[B3PW91] YFCl2 [P6_3/mmc, No. 194], in the YFBr2 lattice: theoretical Eg = 6.43 eV
[SCAN0] ScGaAl2N4 [P2/m, No. 10]: theoretical Eg = 4.03 eV
[HSE] W7Ir [C2/m, No. 12]: theoretical Eg = 0.00 eV
[HISS] SrCe3Hg4 [Im-3m, No. 229]: theoretical Eg = 0.00 eV
[r²SCAN-L] SnGe2STe2 [P3m1]: theoretical Eg = 0.62 eV
[DFT-LDA] HgBr2 (mercuric bromide) [P3m1, No. 156]: theoretical Eg = 1.38 eV; vs experimental value: HgBr2 (Cmc21): band gap 3.3 eV
[DFT-LDA] MgYScHfO6 [R3, No. 146]: theoretical Eg = 4.50 eV
[r²SCAN] SbGa3P4 [P3m1, No. 156]: theoretical Eg = 0.00 eV
[DFT-LDA] Ba3Sc2O7 [I4/mmm]: theoretical Eg = 0.00 eV
[PBE0] NiGa2S4 (nickel gallium sulfide) [C2/m, No. 12], under uniaxial strain of -1.5% in the [010] direction: theoretical Eg = 2.49 eV; vs experimental value: unstrained NiGa2S4 (P-3m1): band gap 1.6 eV (0 K, indirect absorption edge against temperature)
[DSH] In2Sb2S3Se3 [R3m, No. 160], +2% (0001) biaxial strain, out-of-plane dimension fixed: theoretical Eg = 1.28 eV
[HSEsol+SOC] HfSn2 [Cmcm, No. 63]: theoretical Eg = 0.00 eV